First-principles data

V2NbGa2 in P4/mbm
functional: r²SCAN
lattice constant a: 6.782 Å
lattice constant c: 3.237 Å
density: 7.457 g/cm³
mean distance to the nearest neighbour: 2.505 Å
shortest distance from Nb to its first shell of neighbours: 2.675 Å
longest distance from Nb to its first shell of neighbours: 3.237 Å

HgF in I4/mmm, at 1 GPa
functional: PET-OMat-S+D3(BJ) (machine-learned potential)
remark: without LO-TO splitting
top optical phonon: 322 cm⁻¹

lakargiite (CaZrO3), -1.6% uniaxial strain along [010]
functional: rigid-ion Morse (force field)
volume: 12.8 Å³ per atom
observed: unstrained CaZrO3 (Pnma): volume = 12.87 Å³/atom (diffraction)

Ni2AgCu2Al5 in C2/m, +2.4% biaxial strain in the (010) plane
functional: EAM (force field)
remark: doubtful: it relaxed to a cell whose proportions differ from the given one's by over 8%
volume: 16.1 Å³ per atom

CrN in I4/mmm, -2% biaxial strain in the (110) plane
functional: GGA-PBEsol
volume: 8.2 Å³ per atom
observed: unstrained CrN (Fm-3m): volume = 8.92 Å³/atom (diffraction)

cubic perovskite KTaO3
functional: LDA
remark: doubtful
hole mass (harmonic mean over directions): 1.413 m_e

In2Al5As6Sb in R3m
functional: r²SCAN
energy of formation: -0.47 eV per atom

Co2PtNi3 in P3m1, -3.6% biaxial strain in the (0001) plane, other dimensions held
functional: TASK
density of states within about 0.2 eV of the Fermi level: 0.952 states/eV per atom
spin polarisation near the Fermi level: -75.00 %
largest spin moment on one atom: 1.949 μB

ordered In0.25Ga0.75As0.75Sb0.25 in R3m
functional: r²SCAN
volume: 25.7 Å³ per atom

Hf4Pd2AgAu5 in I4mm, I4mm order with 40% unlike pairs
functional: MACE-MPA-0 (machine-learned potential)
volume: 18.2 Å³ per atom

PdAu2In4 in R-3m
functional: SevenNet-l3i5 (machine-learned potential)
remark: without LO-TO splitting
top optical phonon: 150 cm⁻¹

MoVS4 in R3m
functional: rev-vdW-DF2
density of states within about 0.2 eV of the Fermi level: 0.360 states/eV per atom
spin polarisation near the Fermi level: -36.09 %
largest spin moment on one atom: 0.644 μB

ordered Mg0.25Cd0.25Hg0.5Se in P3m1
functional: r²SCAN
volume: 28.6 Å³ per atom

Sr3Mg2P4 in C2/m
functional: MACE-MPA-0 (machine-learned potential)
shear modulus (Hill average): 29.79 GPa
Young's modulus (Hill average): 74.50 GPa
Poisson's ratio (Hill average): 0.250
longitudinal speed of sound in a polycrystal: 5.233 km/s
transverse speed of sound in a polycrystal: 3.020 km/s
elastic Debye temperature: 343.3 K

ScInSe2 in R3m
functional: PET-OMAD-S (machine-learned potential)
energy of formation: -1.18 eV per atom

C3H5Br5NNb in Pna2_1
functional: r²SCAN+rVV10
calculated band gap: 1.96 eV